We ran SevenNet-l3i5 (machine-learned potential) on tetragonal Ga4Ir5Ru (P4/mmm) and found that its formation enthalpy is -0.29 eV atom⁻¹.

We ran MACE-MPA-0 (machine-learned potential) on Sc4InAl2N7 (R-3m) and found that its G_VRH is 118.1 GPa, its E_VRH is 296.1 GPa, its elastic stiffness coefficient c11 is 392.7 GPa, its elastic stiffness coefficient c12 is 142.8 GPa, its elastic stiffness coefficient c13 is 87.90 GPa and its elastic stiffness coefficient c33 is 385.1 GPa.

We ran TASK on rhombohedral ordered TiTa0.25Nb0.75Ru2 (R-3m) and found that its density of states within about 0.4 eV of the Fermi energy is 1.028 states/eV per atom.

When Fe5PtPdNi3 (Amm2) is calculated with PET-OMat-S (machine-learned potential), the volume per atom is 12.3 Å3/atom.

We ran optPBE-vdW on a substitutional Fe impurity at the Se site in β-gallium selenide (1 in every 16 substituted) (remark: doubtful: the moment doesn't fit the electron count, so bands are partly filled on this k-mesh) and found that its calculated largest eigenvalue gap in the neighborhood of the Fermi level is 0.458 eV and its calculated energy of the lowest unoccupied state relative to the highest occupied state is 0.000 eV. Measurements on undoped GaSe (P63/mmc) find a band gap of 2.01 eV (295 K, photoluminescence peak).

When a substitutional Sn impurity at the Sb site in orthorhombic BiSbTe (Pnma) (1 in every 8 substituted) is calculated with optPBE-vdW, the energy of substitution is 0.33 eV.

When orthorhombic Fe2LiP2 (Fmmm) is calculated with PBEsol, the density is 4.844 g/cc, the average distance from each atom to its closest neighbor is 2.303 Å and the average distance from Li to its 16 nearest neighbors is 2.887 Å.

When a (100)-oriented film of Ba2As (ca. 10 Å thick, outermost barium exchanged for strontium) is calculated with r2SCAN, the calculated band gap is 0.00 eV.